Task: estimate the r2SCAN result for iron nickel antimonide (Fe₂NiSb₂) (#12).
Answer: V/N 16.9 A^3/atom

Task: estimate the r2SCAN+U result for cadmium vanadium oxide (CdVO₃) (#14).
Answer: V/N 10.6 A^3/atom
As measured, CdVO3 (Pnma) has a volume of 13.39 Å³/atom (diffraction).

Task: estimate the r2SCAN+rVV10 result for the Li-Pt-In compound LiPtIn₂ (#225).
Answer: V/N 17.3 A^3/atom

Q: What does r2SCAN+rVV10 give for NbS (niobium(II) sulfide) (#109)?
A: The V/N is 15.5 A^3/atom.
Experiment gives NbS (P-6m2) a volume of 15.55 Å³/atom (diffraction).

Task: estimate the HSEsol result for Zn₂₉SiTe₂₄S₆ (#1).
Answer: V/N 26.0 A^3/atom

Q: What does r2SCAN+U give for potassium molybdenum oxide (K₃MoO₅) (#14)?
A: The V/N is 18.9 A^3/atom.

Q: What does r2SCAN give for holmium copper aluminum silicide (Ho₃Cu₃AlSi₂) (#189)?
A: The V/N is 18.0 A^3/atom.

Task: estimate the r2SCAN result for lutetium tungsten nitride (LuWN₃) (#11).
Answer: V/N 14.9 A^3/atom